Computed values

formula  space group  method  remark  net magnetization [Bohr magnetons per atom]  observed
A15 Cr$_3$Ga  -  PBEsol  -  0.00  -
orthorhombic Ruddlesden–Popper La4310  Cmce  PBE0  -  0.24  -
stannite-type copper cobalt tin sulfide  -  BLYP  in its own antiferromagnetic order  0.00  -
C15 ZrZn$_2$  Fd-3m  r2SCAN+rVV10  -  0.37  saturation moment per atom = 0.04 μB (magnetization measurement)
Sc$_5$Ga$_3$  P6$_3$/mcm  BLYP  -  0.00  -
GdAgGe  P-62m  HSEsol  in its own antiferromagnetic order  0.00  -
cubic perovskite potassium manganese fluoride  -  rVV10  in its own antiferromagnetic order  0.00  -
rock-salt europium sulfide  Fm-3m  PBE  -  3.48  saturation moment per atom = 3.5 μB (powder, SQUID magnetometry)
orthoferrite TmFeO$_3$  -  r2SCAN+U  in its own antiferromagnetic order; 4f moments left out  0.00  -
Zr$_5$Ge$_3$  P6$_3$/mcm  PBE0  -  0.00  -
hercynite (iron aluminate)  -  PBE+D3  D3 may have made this false; in its own antiferromagnetic order  0.00  -
chromium(III) oxychloride (CrOCl)  Pmmn  B3LYP  it relaxed far from the starting structure  1.00  -
CuFeSe2  P-42m  r2SCAN+rVV10  in its own antiferromagnetic order  0.00  -
strontium copper oxychloride (Sr$_2$CuO$_2$Cl$_2$)  I4/mmm  HSE06+D3  in its own antiferromagnetic order  0.00  -
dolerophanite (copper oxysulfate)  -  revTPSS  in its own antiferromagnetic order  0.00  CuS0.5O2.5 (alloy, C2/m): saturation moment per atom = 0.0575 μB (along b, 1.5 K, neutron diffraction)
ruthenium dioxide (RuO$_2$)  P4$_2$/mnm  revTPSS  -  0.00  -